r2SCAN run on fcc Ca finished: mean atomic volume = 43.1 Å³/atom; vs observed: volume = 43.63 Å³/atom (299 K, diffraction)
LDA run on ZrTiN2 (R3m) finished: mean atomic volume = 13.1 Å³/atom
PET-MAD-S 1.6 (machine-learned potential) run on wurtzite InN (P63mc), -1.5% biaxial strain in the (0001) plane finished: mean atomic volume = 15.3 Å³/atom; vs observed: unstrained InN (P63mc): volume = 15.39 Å³/atom (diffraction)
PET-OMAD-S (machine-learned potential) run on In (I4/mmm), under an applied pressure of 1.5 GPa (remark: doubtful) finished: mean atomic volume = 24.8 Å³/atom; vs observed: In (I4/mmm) at ambient pressure: volume = 26.14 Å³/atom (diffraction)
PBEsol run on VZn3 (Pm-3m), under an applied pressure of 4 GPa finished: mean atomic volume = 13.0 Å³/atom; vs observed: VZn3 (Pm-3m) at ambient pressure: volume = 14.24 Å³/atom (diffraction)
PBEsol run on LaAlGe (P4/nmm) finished: mean atomic volume = 22.3 Å³/atom; vs observed: LaAlGe (I41md): volume = 23.23 Å³/atom (diffraction)
PET-OMat-S (machine-learned potential) run on SnSb (I4mm) finished: mean atomic volume = 30.9 Å³/atom; vs observed: SnSb (Fm-3m): volume = 28.79 Å³/atom (diffraction)
PBEsol+U run on ZnSiN2 (P3m1), biaxial ε∥ = +1%, (0001) plane finished: mean atomic volume = 10.4 Å³/atom
PBE run on Cs2NaInF6 (Fm-3m) finished: mean atomic volume = 18.6 Å³/atom; vs observed: volume = 17.65 Å³/atom (diffraction)
LDA run on antifluorite Li2S (Fm-3m) finished: mean atomic volume = 14.8 Å³/atom; vs observed: volume = 15.62 Å³/atom (diffraction)
rSCAN run on α-MoB2 finished: mean atomic volume = 8.7 Å³/atom; vs observed: volume = 8.36 Å³/atom (diffraction)
PBE+D3(BJ) run on Cd2STe (P-4m2), biaxial ε∥ = +1.5%, (001) plane finished: mean atomic volume = 29.8 Å³/atom
PBEsol run on CaCo2Ge2 (I4/mmm) finished: mean atomic volume = 15.7 Å³/atom
PBEsol run on beta-cristobalite SiO2 (I-42d) finished: mean atomic volume = 15.1 Å³/atom; vs observed: SiO2 (P3121): volume = 12.58 Å³/atom (diffraction)
Stillinger-Weber (force field) run on ZnTe, biaxial ε∥ = -1.5%, (001) plane finished: mean atomic volume = 28.0 Å³/atom; vs observed: unstrained ZnTe (F-43m): volume = 28.22 Å³/atom (diffraction)
revTPSS run on GaP, biaxial ε∥ = +1.6%, (001) plane finished: mean atomic volume = 20.7 Å³/atom; vs observed: unstrained GaP (F-43m): volume = 20.24 Å³/atom (diffraction)